* rhombohedral ordered Mg0.5Cd0.5S in R-3m, rhombohedral, -2.4% uniaxial strain along [11-20], other dimensions held: PBE (remark: without LO-TO splitting) highest zone-center phonon 282 cm⁻¹
* layered LiCoO2: PBEsol (remark: without LO-TO splitting) highest zone-center phonon 587 cm⁻¹; vs experimental value: highest zone-centre phonon 595 cm⁻¹ (rhombohedral layered, Raman spectroscopy)
* monoclinic In2Ga2P3Bi in Cm, monoclinic: PET-OMat-S (machine-learned potential) (remark: without LO-TO splitting) highest zone-center phonon 327 cm⁻¹
* orthorhombic IrCo2Ni in Pmm2, orthorhombic: PET-OMat-S (machine-learned potential) (remark: without LO-TO splitting) highest zone-center phonon 261 cm⁻¹
* rhombohedral K2ReCl3Br3 in R3m, rhombohedral: PBE (remark: without LO-TO splitting) highest zone-center phonon 312 cm⁻¹
* tetragonal ordered InSb0.5As0.5 in P-4m2, tetragonal: MACE-MPA-0 (machine-learned potential) (remark: without LO-TO splitting) highest zone-center phonon 194 cm⁻¹
* monoclinic Al4As2NSb in Pm, monoclinic: PET-OMat-S (machine-learned potential) (remark: without LO-TO splitting) highest zone-center phonon 597 cm⁻¹
* Al3As2Sb in P3m1: PET-OMat-S (machine-learned potential) (remark: without LO-TO splitting) highest zone-center phonon 356 cm⁻¹
* monoclinic MgCo3O4 in Pm, monoclinic: rigid-ion Morse (force field) (remark: without LO-TO splitting) highest zone-center phonon 610 cm⁻¹
* Ni3MgO4 in Pm-3n: rigid-ion Morse (force field) (remark: without LO-TO splitting) highest zone-center phonon 768 cm⁻¹
* CoPtGeSi in Pm: PET-OMat-S (machine-learned potential) (remark: without LO-TO splitting) highest zone-center phonon 422 cm⁻¹
* rock-salt NaBr: PBE (remark: without LO-TO splitting) highest zone-center phonon 120 cm⁻¹; vs experimental value: NaBr (Fm-3m): highest zone-centre phonon 135 cm⁻¹ (film, far-infrared transmission)
* InGa2As3 in P3m1: r2SCAN (remark: without LO-TO splitting) highest zone-center phonon 264 cm⁻¹
* rhombohedral CdInAlO4 in R3m, rhombohedral, on the lattice of MgInAlO4: r2SCAN (remark: without LO-TO splitting) highest zone-center phonon 859 cm⁻¹
* orthorhombic ordered Ta0.5Nb0.5P in Imm2, orthorhombic, +1% biaxial strain in the (010) plane, other dimensions held: LDA (remark: without LO-TO splitting) highest zone-center phonon 394 cm⁻¹
* CsNaCd8P6 in Pmmm: MACE-MPA-0 (machine-learned potential) (remark: without LO-TO splitting) highest zone-center phonon 256 cm⁻¹